formula & symmetry & system & functional & volume [Å3/atom] & measured \\
\hline
ordered Ge$_{0.25}$Si$_{0.75}$O$_2$ & C2 & - & DFT (PBE) & 15.4 & - \\
AlBNAs & P$\bar{6}$m2 & - & PET-MAD-S 1.6+D3(BJ) (machine-learned potential) & 15.7 & - \\
In$_2$Ga$_2$AlSb$_5$ & R3m & (0001)-plane biaxial strain: +0.75% & r2SCAN meta-GGA & 31.9 & - \\
defect chalcopyrite CdAl$_2$Te$_4$ & - & - & PET-OMAD-S (machine-learned potential) & 31.6 & - \\
Sc$_3$GaO$_6$ & R32 & ordered, space group R32, 50% unlike pairs & DFT-LDA & 10.8 & - \\
2H-ScCuO$_2$ & P6$_3$/mmc & (10$\bar{1}$0)-plane biaxial strain: +1.2% & PET-OMat-S+D3(BJ) (machine-learned potential) & 12.9 & unstrained ScCuO2 (P63/mmc): volume = 12.79 Å³/atom (250 K, diffraction) \\
Ag3Zn3Sn2 & Pm & - & DFT (PBEsol) & 18.4 & - \\
RuPtPd$_4$Si$_6$ & I$\bar{4}$2m & - & DFT-LDA & 15.4 & - \\
cubic perovskite CaSnO3 & Pm-3m & at 1.5 GPa & PET-MAD-S 1.6 (machine-learned potential) & 12.9 & CaSnO3 (Pm-3m) at ambient pressure: volume = 10.97 Å³/atom (diffraction) \\
In$_4$Ga$_3$PAs$_6$ & R3m & uniaxial strain ∥ [0001]: -0.5% & r2SCAN meta-GGA & 25.6 & - \\
WMo3Te8 & Imm2 & +2% biaxial strain in the (010) plane & rev-vdW-DF2 & 26.1 & - \\
Ti2MoN3 & P-3m1 & - & WC & 9.6 & - \\
bcc Sn & Im$\bar{3}$m & - & GFN1-xTB (tight binding) & 19.6 & Sn (I41/amd): volume = 27.05 Å³/atom (diffraction) \\
Sn$_7$Si$_5$ & P3m1 & uniaxial strain ∥ [11$\bar{2}$0]: +2.4% & SevenNet-l3i5 (machine-learned potential) & 29.2 & - \\
rock-salt LiBr & Fm$\bar{3}$m & - & r2SCAN meta-GGA & 20.3 & volume = 20.81 Å³/atom (diffraction) \\
Mo₄SSeTe₆ & #6 & - & rev-vdW-DF2 & 23.9 & - \\